| Crystal | Symmetry | Case | Functional | Remark | Electronic part of the relative permittivity (ε$_{el}$) | measured |
|---|---|---|---|---|---|---|
| B3 aluminum phosphide | - | structure from r2SCAN with the rVV10 vdW correction | r2SCAN meta-GGA | - | 7.32 | electronic permittivity = 7.6 (cubic) |
| hardystonite (Ca$_2$ZnSi$_2$O$_7$) | - | - | HSE06+D3 | - | 2.78 | - |
| SmPO4 | P21/c | - | HSE06+D3 | - | 3.20 | - |
| rutile magnesium fluoride | - | - | HSE06 hybrid DFT | - | 1.92 | electronic permittivity = 1.9 (rutile) |
| calcium oxide | - | with r2SCAN cell and atomic positions | DFT (PBEsol) | on the structure from r²SCAN | 3.85 | electronic permittivity = 3.3 (rock-salt) |
| lead fluoride | Fm-3m | structure from r2SCAN with the rVV10 vdW correction | r2SCAN meta-GGA | - | 3.19 | electronic permittivity = 2.9 (fluorite, approximate value) |
| chalcopyrite ZnGeP2 | I-42d | - | r2SCAN+D3 | - | 10.5 | electronic permittivity = 10.07 (chalcopyrite) |
| ferroelectric lithium niobate | - | - | r2SCANh | - | 4.63 | electronic permittivity = 4.5 (single crystal, at 1060 nm, square of refractive index at 1.06 um) |
| orthorhombic perovskite samarium scandate | - | - | HSEsol | - | 4.23 | - |
| YAP (yttrium orthoaluminate) | - | structure from r2SCAN with the rVV10 vdW correction | r2SCAN meta-GGA | - | 3.85 | electronic permittivity = 3.677 (orthorhombic distorted perovskite (Pbnm), single crystal, along a, 300 K, spectroscopic ellipsometry) |
| zircon-type ZrSiO$_4$ | - | - | PBE+D3 | - | 4.16 | electronic permittivity = 3.84 (zircon, at optical frequencies, approximate) |
| MnNb2O6 | Pbcn | - | B3LYP | - | 4.81 | - |
| PrAlO3 | R-3c | - | r2SCAN meta-GGA | - | 4.30 | - |
| åkermanite (dicalcium magnesium disilicate) | - | - | B3LYP | - | 2.63 | - |
| eulytine-type bismuth germanate | - | - | DFT (PBE) | - | 4.53 | electronic permittivity = 4.335 (cubic eulytite, single crystal, 300 K, IR reflectivity) |
| Cs2W3O9(TeO3) | P63 | - | revPBE+D3 | - | 4.33 | - |
| cubic SrF2 | Fm-3m | - | HSE06+D3 | - | 2.11 | electronic permittivity = 2.07 (on a single crystal) |
| YVO4 | I41/amd | - | HSEsol | - | 3.80 | - |
| cubic calcium fluoride | - | - | B3LYP | - | 2.10 | electronic permittivity = 2.06 (fluorite, above 10^12 Hz) |
| spinel zinc gallate | - | using r2SCAN+D4 cell and atomic positions | r2SCAN meta-GGA | - | 3.83 | electronic permittivity = 3.78 (single crystal, infrared ellipsometry) |
| rock-salt cesium fluoride | Fm-3m | structure from r2SCAN with the rVV10 vdW correction | r2SCAN meta-GGA | - | 2.31 | electronic permittivity = 2.16 |
| ceria (CeO$_2$) | - | - | DFT-LDA | - | 7.72 | electronic permittivity = 5.31 (single crystal, transmissivity and reflectivity) |
| BaTm$_2$CuO$_5$ | Pnma | - | PBE0 | - | 4.14 | - |
| rhombohedral bismuth telluride | R-3m | - | r2SCAN+D3 | - | 24.1 | electronic permittivity = 50 (single crystal, along c, infrared optics) |